DFT results

rev-vdW-DF2 predicts that trigonal Ta4WN4Cl4 (P3m1, No. 156) has a volume of 17 Å³ per atom.
PBE+D3 predicts that rhombohedral Na2Ba6BiSbO12 (R-3, No. 148) has a hole mass (harmonic mean over directions) of 2.543 m_e.
SevenNet-l3i5 (machine-learned potential) gives cubic LiAlFe4Se8 (F-43m, No. 216) a lowest optical phonon at the zone centre (negative if imaginary) of 42.66 cm⁻¹.
GGA-PBE gives orthorhombic PtNiSi2 (Pmc2_1, No. 26) (-2.4% (100) biaxial strain) a lattice constant a of 3.566 Å, a lattice constant b of 5.722 Å, a lattice constant c of 5.280 Å, a density of 9.555 g/cm³, a mean distance to the nearest neighbour of 2.322 Å and a shortest distance from Pt to its first shell of neighbours of 2.384 Å.
GGA-PBE predicts that CoAgGa2 (Amm2) has an energy of formation of 0.0 eV per atom.
HSE predicts that a sheet of MnBi2S4 has an ionization potential of 6.2 eV.
r²SCAN predicts that orthorhombic TaNF (Cmmm, No. 65) has a theoretical band gap of 0.0 eV.
PET-OMat-S (machine-learned potential) predicts that trigonal ZrSi2Ge3 (P3m1, No. 156) has a lowest optical phonon at the zone centre (negative if imaginary) of -25.80 cm⁻¹.
GGA-PBEsol gives rhombohedral CdSnPSb (R3m, No. 160) (with the lattice vectors of CdGePSb) a density of states within about 0.2 eV of the Fermi level of 0.395 states/eV per atom and a mean Fermi velocity of 4.617 10⁵ m/s.
rev-vdW-DF2 predicts that monoclinic ordered GeS0.25Te0.75 (Pm, No. 6) (+1.5% (001) biaxial strain) has a volume of 27 Å³ per atom.
GGA-PBEsol predicts that a sheet of NiAsS3 (remark: doubtful: the gap is so narrow that the bands may be crossed or inverted) has a theoretical band gap of 0.0 eV.
Measurements on unstrained SnO2 (P42/mnm) find a volume of 11.91 Å³/atom (diffraction). CHGNet 0.3.0+D3(BJ) (machine-learned potential) gives rutile SnO2 (-1.5% uniaxial deformation along [001]) a volume of 12 Å³ per atom.
RPBE predicts that monoclinic ordered PtNiSi0.5Ge1.5 (Pm, No. 6) (+1% uniaxial deformation along [001]) has a density of states within about 0.2 eV of the Fermi level of 0.368 states/eV per atom.
HSE06@PBE gives Cd3Hf2SnO9 (P3m1) (on the lattice of Pb3Hf2SnO9) a theoretical band gap of 1.6 eV.
SevenNet-l3i5 (machine-learned potential) predicts that Bi2TiAlO6 (Fm-3m) has an energy of formation of -2.0 eV per atom.
In the lab, unstrained Co (P63/mmc) shows a saturation moment per atom of 1.751 μB. WC gives hcp Co (P63/mmc) (+0.8% biaxial strain in the (0001) plane) a net moment of 1.6 μB per atom.
In the lab, WO3 (Pm-3m) shows a = 3.772 Å (powder). r²SCAN predicts that ReO3-type WO3 has a mean distance to the nearest neighbour of 1.904 Å, a lattice constant a of 3.808 Å and a mean distance from the W site to its 6 nearest neighbours of 1.904 Å.
GGA-PBE gives trigonal NiHgAsBr (P3m1, No. 156) an energy of formation of -0.2 eV per atom.
PBE0@PBE predicts that monoclinic ordered Sn0.5Si0.5O2 (C2, No. 5) has a theoretical band gap of 5.4 eV.
In the lab, Cs2PtI6 (Fm-3m) shows a volume of 38.59 Å³/atom (diffraction). GGA-PBE gives vacancy-ordered double perovskite Cs2PtI6 a volume of 42 Å³ per atom.
GGA-PBE predicts that orthorhombic GeSnO3 (Amm2, No. 38) has a mean electron mass of 0.36 electron masses.
GGA-PBE predicts that SnGe4SeTe4 (Cm) has a mean electron mass of 0.25 electron masses.
GGA-PBE gives orthorhombic ZrNb2N3 (Immm, No. 71) (ε_biax = +2.4% in the (100) plane, all other strains zero) a mean distance to the nearest neighbour of 2.237 Å, a shortest distance from N to its first shell of neighbours of 2.222 Å and a longest distance from N to its first shell of neighbours of 2.347 Å.
EAM (force field) gives Fe3Co2Ni (Cmmm) (remark: doubtful: it relaxed to a cell whose proportions differ from the given one's by over 8%; without LO-TO splitting) a top optical phonon of 310 cm⁻¹.
GGA-PBE gives orthorhombic YFeCu (Imma, No. 74) (+2% (001) biaxial strain) a net moment of 0.5 μB per atom.
GGA-PBE gives tetragonal AlBN2 (P-4m2, No. 115) (+2% (100) biaxial strain) an energy relative to the unstrained cell of 12.51 meV/atom and a mean in-plane stress, positive in tension of 12.07 GPa.
GGA-PBE gives α-Na2CO3 a theoretical smallest direct gap of 3.210 eV.
GGA-PBE predicts that orthorhombic ordered LuSi0.5Ge0.5 (Pmn2_1, No. 31) has a theoretical band gap of 0.0 eV.
PET-OMat-S+D3(BJ) (machine-learned potential) predicts that rhombohedral Na2HCl (R-3m, No. 166) (-0.5% (10-10) biaxial strain) (remark: without LO-TO splitting) has a top optical phonon of 701 cm⁻¹.
r²SCAN predicts that Ba2H3NS6 (P-62m) has a volume of 22 Å³ per atom.
Measurements on NaBF4 (Cmcm) find a formation enthalpy of -1844.7 kJ/mol (298 K). PBE+D3(BJ) gives ferruccite (NaBF4) (remark: doubtful: the cell isn't fully relaxed) an energy of formation of -2.9 eV per atom.
As measured, unstrained Lu2Si2O7 (C2/m) has a volume of 12.51 Å³/atom (293 K, diffraction). GGA-PBE gives monoclinic Lu2Si2O7 (C2/m, No. 12) (+3% (001) biaxial strain) a volume of 13 Å³ per atom.